spinel LiTi2O4 (space group Fd-3m) (-1.5% biaxial strain in the (001) plane) was studied in PBEsol, where its density equals 3.850 g cm⁻³, its ⟨d_NN⟩ equals 1.974 Å, its min. Li–1NN distance equals 1.970 Å, its longest Li–neighbour distance in the first coordination sphere equals 1.970 Å and its out-of-plane strain normal to (001) equals 1.515 %.

PbSiBi2 (space group R3m) (on the lattice of PbSiSb2) was studied in rev-vdW-DF2, where its density of states N(E) averaged over approximately E_F ± 0.2 eV equals 0.516 states/eV per atom and its average v_F equals 5.939 10⁵ m/s.

Within PET-OMat-S (machine-learned potential), Nb5P6 (space group P6_3/mcm) is found to have an elastic tensor component C44 of 77.01 GPa.

aluminum phosphate (space group I-4) was studied in MACE-MPA-0 (machine-learned potential), where its average volume per atom equals 16.4 Å3/atom. Experimentally, AlPO4 (P3121) has a volume of 12.86 Å³/atom (diffraction).

Within r2SCAN+D3(BJ), BaInO2I (space group Cmcm) (remark: doubtful) is found to have a hole effective mass m_h* harmonically averaged over directions of 1.305 m0.

Within LDA, MoGeSi (space group I4mm) (+3% uniaxial strain along [110]) (remark: doubtful) is found to have a density of states N(E) averaged over approximately E_F ± 0.2 eV of 0.142 states/eV per atom.

Within WC, a 2D sheet of ordered Ge0.5Sn0.5Se2 (on the lattice of ZrSnSe4) is found to have an ionization energy of 6.02 eV.

Within PBEsol, In3P2Sb (space group P3m1) is found to have an elastic tensor component C44 of 22.82 GPa, a ν_H of 0.300, a hardness (Vickers, empirical estimate) of 3.854 GPa, a longitudinal wave speed c_L in a polycrystal of 4.162 km/s, a transverse elastic wave velocity in the polycrystal of 2.223 km/s and an elastic-constant Debye temperature T_D of 242.6 K.

Within LDA, YNi4B (space group P6/mmm) (+1.2% biaxial strain in the (10-10) plane) is found to have an average volume per atom of 11.7 Å3/atom.

Within SCAN, Sr2OBr2 (space group Cmmm) (remark: doubtful: it includes the strain energy of another functional's geometry) is found to have a formation energy of -2.58 eV/atom.

Na2LiNbO4 (space group P-6m2) was studied in revPBE, where its average volume per atom equals 13.5 Å3/atom.

MnFeCo3Ni3 (space group P-4m2) was studied in PBEsol, where its density of states N(E) averaged over approximately E_F ± 0.2 eV equals 1.116 states/eV per atom and its maximum site-projected spin moment equals 2.770 μ_B.

Within PET-MAD-S 1.6 (machine-learned potential), Sn2CGe (space group Pmn2_1) (remark: without LO-TO splitting) is found to have a highest-frequency Γ mode without LO–TO splitting of 558 cm^-1.

As2SeTe2 (space group R3m) was studied in PET-OMAD-S+D3(BJ) (machine-learned potential), where its G_VRH equals 23.45 GPa, its Hill Young's modulus E_H equals 62.22 GPa, its total-energy difference E − E_C2/m equals -57.09 meV/atom and its ν_H equals 0.327.

Within PBE, MgCo2O3 (space group Imm2) (remark: not the ground state) is found to have a maximum site-projected spin moment of 2.509 μ_B.

Within vdW-DF2, selenium (space group Pmma) (+2.4% biaxial strain in the (100) plane) is found to have an average volume per atom of 27.4 Å3/atom. As measured, unstrained Se (P21/c) has a volume of 30.13 Å³/atom (diffraction).